DFT results

Formula, Space group, Case, Functional, Remark, Result, experiment
NiAgB2Br8, "P-3m1, no. 164", -, MGGAC, "doubtful: the average over energy may be far from the value at the Fermi level itself, and can even change the other way", average DOS within approximately ±0.4 eV of the Fermi level 0.237 states/eV per atom, -
NiCoGe, "I4mm, no. 107", -, r2SCAN, -, average DOS within approximately ±0.2 eV of the Fermi level 0.664 states/eV per atom; mean magnitude of the group velocity on the Fermi surface 4.114 10⁵ m/s; spin polarization ratio near the Fermi energy -35.83 %; largest local spin magnetic moment μ_spin 1.258 Bohr magnetons, -
niobium pentoxide, "Pmma, no. 51", (001) in-plane biaxial strain of -2%, PBEsol, -, V/N 12.0 Å³ per atom, unstrained Nb2O5 (C2/c): volume 11.91 Å³/atom (diffraction)
Li2HgSiS2Se2, "Ama2, no. 40", -, HSE06, -, V/N 22.7 Å³ per atom, -
PbHgSSe, P3m1, -, PBEsol, -, formation energy per atom -0.21 eV/atom, -
ScBiTe, "P4/nmm, no. 129", -, HISS, without LO-TO splitting, highest Γ-point phonon frequency 206 cm^-1, -
TaCo6Ge5, Cmmm, -, r2SCAN, -, calculated E_gap 0.00 eV, -
Zn3STe2, "P3m1, no. 156", -, HSE06, -, V/N 25.9 Å³ per atom, -
simple hexagonal tin, -, -, rSCAN, -, average DOS within approximately ±0.2 eV of the Fermi level 0.458 states/eV per atom; mean magnitude of the group velocity on the Fermi surface 14.98 10⁵ m/s, -
SrMn2N3, "Cmcm, no. 63", -, LDA, doubtful: it includes the strain energy of another functional's geometry, formation energy per atom -1.01 eV/atom, -
Sc2Cu6Ge, "C2/m, no. 12", +3% axial strain along [100] at fixed cross-section, PBEsol, -, average DOS within approximately ±0.2 eV of the Fermi level 0.566 states/eV per atom; uniaxial stress σ (positive in tension) 5.757 GPa, -
Ca2RuAsO6, C2/m, -, MACE-MPA-0 (machine-learned potential), -, V/N 11.5 Å³ per atom, -